Q: What does PBE+D3(BJ) give for GaAl4As5 (space group Imm2, No. 44) (+1% [001] uniaxial strain)?
A: The computed Eg is 1.41 eV.

Q: What does PET-OMat-S (machine-learned potential) give for TiMo2Ni9 (space group R3m, No. 160) (under uniaxial strain of +1% in the [0001] direction, other dimensions fixed)?
A: The energy relative to the unstrained structure is 1.197 meV/atom and the longitudinal stress in uniaxial tension (+) or compression (−) is 3.230 GPa.

Task: estimate the GGA-PBEsol result for SrAg4PSb (space group R3m, No. 160) (under biaxial strain of -2% in the (0001) plane).
Answer: cell parameter a 4.458 angstrom, unit-cell edge length c 24.82 angstrom, density 7.834 g cm⁻³, avg. NN distance rNN 2.714 angstrom, minimum first-shell distance around Sr 3.140 angstrom and maximum first-shell Sr–neighbour separation r_max 3.899 angstrom

Task: estimate the revPBE result for FeMoPPb (space group Pm, No. 6).
Answer: net spin moment 0.24 μB per atom

Task: estimate the r²SCAN result for BaSnHf2O6 (space group Pmm2, No. 25).
Answer: electron effective mass 0.90 m_e

Task: estimate the r²SCAN result for Al5BN6 (space group P3m1).
Answer: average volume per atom 9.7 Å³/atom

Q: What does PET-OMat-S (machine-learned potential) give for Ag5Al3 (space group C2, No. 5)?
A: The enthalpy of formation is -0.06 eV per atom.

Task: estimate the LDA result for TaSiC2 (space group P6_3mc, No. 186) (-2.25% [1-100] uniaxial strain).
Answer: near-Fermi-level density of states (DOS, window half-width ≈ 0.2 eV) 0.380 states/eV per atom

Q: What does rigid-ion Morse (force field) give for MgZnO2 (space group Cmmm, No. 65) (under biaxial strain of -0.8% in the (001) plane) (remark: without LO-TO splitting)?
A: The highest-frequency Γ mode without LO–TO splitting is 703 cm^-1.

Q: What does PBE+U give for EuMgSi (space group Pnma, No. 62)?
A: The enthalpy of formation is -0.42 eV per atom.

Q: What does GGA-PBEsol give for rock-salt hafnium carbide (space group Fm-3m, No. 225)?
A: The near-Fermi-level density of states (DOS, window half-width ≈ 0.2 eV) is 0.144 states/eV per atom, the modulus of rigidity (Hill average) is 192.3 GPa, the modulus of elasticity (Hill average) is 460.8 GPa, the elastic stiffness constant C11 is 554.0 GPa, the elastic stiffness constant C12 is 105.1 GPa and the elastic stiffness constant C44 is 173.4 GPa.
Experiment gives it a shear modulus of 182 GPa (NaCl type, 298 K, sample density 11.94 g/cm3, not fully dense), a Young's modulus of 425 GPa (face-centered cubic), a C11 of 500 GPa (B1 NaCl, 298 K), a C12 of 114 GPa (B1 NaCl, 298 K) and a C44 of 180 GPa (B1 NaCl, 298 K).

Q: What does GGA-PBEsol give for hexagonal zinc selenide?
A: The elastic stiffness constant C33 is 124.5 GPa, the elastic stiffness constant C44 is 23.52 GPa, the νH is 0.311, the speed of sound (longitudinal, polycrystalline) is 4.378 km/s, the transverse acoustic velocity vT in polycrystalline form is 2.294 km/s and the Debye temperature (elastic) is 271.1 K.
When ZnSe (F-43m) is measured, the longitudinal speed of sound is 4.37 km/s, the transverse speed of sound is 2.46 km/s and the Debye temperature is 271 K. When ZnSe (sphalerite, F-43m) is measured, the Poisson's ratio is 0.28 (CVD material).

Q: What does GGA-PBEsol give for Bi4NO4Br (space group C2/m, No. 12) (fixed Bi4NO4I cell)?
A: The avg. NN distance rNN is 2.318 angstrom and the mean Br-site bond distance (CN = 8) is 3.255 angstrom.

Task: estimate the HSE result for GeBi2Te4 (space group R-3m, No. 166) (external pressure of 8 GPa).
Answer: computed Eg 0.51 eV
Experiment gives GeBi2Te4 (R-3m) at ambient pressure a band gap of 0.18 eV.

Q: What does GGA-PBEsol give for CoPd (space group Cmmm, No. 65)?
A: The average volume per atom is 12.7 Å³/atom.

Task: estimate the GGA-PBEsol result for KCdSb (space group P6_3mc, No. 186) (remark: without LO-TO splitting).
Answer: highest-frequency Γ mode without LO–TO splitting 158 cm^-1

Q: What does GGA-PBE give for Si2GeO6 (space group C2) (+3% biaxial strain in the (001) plane)?
A: The cell parameter a is 9.067 angstrom, the cell length b is 5.148 angstrom, the unit-cell edge length c is 5.508 angstrom, the density is 2.904 g cm⁻³, the avg. NN distance rNN is 1.647 angstrom and the minimum first-shell distance around Si is 1.629 angstrom.

Task: estimate the vdW-DF-C09 result for FeCr2S2Se2 (space group C2/m) (+1.6% biaxial strain in the (001) plane, other dimensions held).
Answer: net spin moment 0.29 μB per atom

Task: estimate the LDA result for WPCl (space group P-6m2, No. 187) (fixed WPBr cell).
Answer: near-Fermi-level density of states (DOS, window half-width ≈ 0.2 eV) 0.877 states/eV per atom

Task: estimate the MACE-MPA-0 (machine-learned potential) result for Pt3In (space group Pm-3m) (on the lattice of Pt3Ag).
Answer: speed of sound (longitudinal, polycrystalline) 4.220 km/s, transverse acoustic velocity vT in polycrystalline form 1.925 km/s and Debye temperature (elastic) 257.0 K
As measured, unstrained Pt3In (Cu3Au type, Pm-3m) has a Debye temperature of 272 K (calorimetric, extrapolated to 0 K).

Q: What does LDA give for TiAlO3 (space group R3c)?
A: The enthalpy of formation is -3.27 eV per atom.

Q: What does MACE-MPA-0 (machine-learned potential) give for Cu3In2GaO6 (space group P-3m1, No. 164)?
A: The bulk modulus B is 123 GPa.

Task: estimate the GGA-PBE result for AuCuV2Se4 (space group P-6m2, No. 187) (external pressure of 15 GPa).
Answer: (V − V0)/V0 -14.72 %

Q: What does PET-OMat-S (machine-learned potential) give for InBSbAs (space group P3m1, No. 156)?
A: The bulk modulus B is 60 GPa.

Task: estimate the PET-OMAD-S (machine-learned potential) result for BiNiO3 (bismuth nickelate) (space group R3c, No. 161) (under biaxial strain of -0.5% in the (0001) plane).
Answer: energy relative to the unstrained structure 0.520 meV/atom and mean biaxial stress (tension positive) -1.479 GPa

Q: What does LDA give for InGaSSe (space group P-6m2, No. 187) (external pressure of 6 GPa)?
A: The average volume per atom is 21.5 Å³/atom.

Task: estimate the rev-vdW-DF2 result for WMoS2Te2 (space group Cm, No. 8) (+1.5% biaxial (100) strain at constant perpendicular cell length).
Answer: hole effective mass mh* harmonically averaged over directions 1.251 m_e, energy relative to the unstrained structure 5.242 meV/atom and mean biaxial stress (tension positive) 2.674 GPa

Task: estimate the GGA-PBE result for YLaAl2O6 (space group P-3m1, No. 164).
Answer: hole effective mass mh* harmonically averaged over directions 1.774 m_e, modulus of rigidity (Hill average) 57.04 GPa, modulus of elasticity (Hill average) 152.5 GPa, elastic stiffness constant C11 187.8 GPa and elastic stiffness constant C12 124.8 GPa

Q: What does LDA give for TiCu (space group R-3m, No. 166)?
A: The enthalpy of formation is 0.10 eV per atom.
As measured, TiCu (P4/nmm) has a formation enthalpy of -19.2 kJ/mol (powder, high-temperature calorimetry).

Task: estimate the LDA result for CoNi3Al4 (space group P4/mmm, No. 123) (external pressure of 1.5 GPa).
Answer: computed Eg 0.00 eV

Q: What does SCC-DFTB (tight binding) give for Ag (silver) (space group C2/m, No. 12)?
A: The average volume per atom is 19.3 Å³/atom.
Experimentally, Ag (Fm-3m) has a volume of 16.87 Å³/atom (diffraction).

Task: estimate the LDA result for Ge2InSbTe5 (space group P3m1, No. 156) (+3% [1-100] uniaxial strain) (remark: doubtful).
Answer: near-Fermi-level density of states (DOS, window half-width ≈ 0.2 eV) 0.311 states/eV per atom